Computed values

compound, space group, system, theory, remark, result, experiment
FePd3Cu3Al, P-4m2, +0.8% biaxial strain in the (001) plane, DFT (PBEsol), -, cell length a 3.724 Å; cell length c 7.520 Å; crystal density 9.437 g/cm3; mean nearest-neighbour distance 2.612 Å; smallest first-neighbour distance of iron 2.633 Å; first-shell Fe bond distance (max.) 2.701 Å, -
ordered CuIn0.5Ga0.5O2, Pnnm, -, BLYP, -, computed direct band gap 0.266 eV, -
AuGaSSe, P-6m2, -, PBE+D3(BJ), without LO-TO splitting, highest optical phonon frequency at Γ 293 cm^-1, -
MgGeN2, R3m, "biaxial ε_∥ = +0.8%, (0001) plane", BLYP, -, computed E_g 0.27 eV, "MgGeN2 (Pna21): band gap 4.28 eV (film, optical transmittance)"
PbZnS2, P-6m2, -, rev-vdW-DF2, -, crystal density 5.067 g/cm3; mean nearest-neighbour distance 2.476 Å; cell length a 3.882 Å; cell length c 16.91 Å; mean S-site bond distance (CN = 3) 2.476 Å, -
CuAu-ordered Ga0.5Al0.5As, -, -, r2SCAN meta-GGA, -, computed direct band gap 1.532 eV, -
AuCuO4F2, -, sheet, SevenNet-0 (machine-learned potential), doubtful: it relaxed to a cell whose proportions differ from the given one's by over 8%, heat of formation -0.44 eV/atom, -
LaScAl2O6, P-3m1, +0.5% biaxial strain in the (10-10) plane, PET-OMat-S (machine-learned potential), -, atomic volume 12.2 A^3/atom, -